Calculated properties

Au₄Pd₂Sr (I4/mmm) | r2SCAN | average volume per atom 19.2 Å³/atom
BiIn₂AgI₆ (R3) | PET-MAD-S 1.6 (machine-learned potential) | average volume per atom 41.7 Å³/atom
ordered GaGeTe₀.₂₅S₀.₇₅ (Pm) | r²SCAN+rVV10 | average volume per atom 23.8 Å³/atom
Cu2HgSnSe2Te2 (Fmm2), +0.5% uniaxial strain along [010] | PBEsol | average volume per atom 26.8 Å³/atom
Ga₂InP₃ (I4̄m2), +3% (001) biaxial strain | GFN1-xTB (tight binding) | average volume per atom 24.0 Å³/atom
IrCoHf₂La (Cmcm) | HSE06 | average volume per atom 21.0 Å³/atom
FeCrV₄ (P4/mmm), -1% (001) biaxial strain | PET-OMAD-S (machine-learned potential) | average volume per atom 11.9 Å³/atom
RuW (Pm3̄m) | PBEsol | average volume per atom 14.8 Å³/atom
Al₂Fe₂Re₃Cr (Fmmm) | HSE06 | average volume per atom 12.9 Å³/atom
ordered CuIn₀.₅Ga₀.₅Se₂ (I4̄2m) | HSE06 | average volume per atom 23.4 Å³/atom
wurtzite indium phosphide, uniaxially strained by -0.75% along [11̄00] | r²SCAN0 | average volume per atom 25.2 Å³/atom [experiment: unstrained InP (F-43m): volume = 25.03 Å³/atom (diffraction)]
Sc₂Mg₃O₆ (R3m) | PBEsol | average volume per atom 12.1 Å³/atom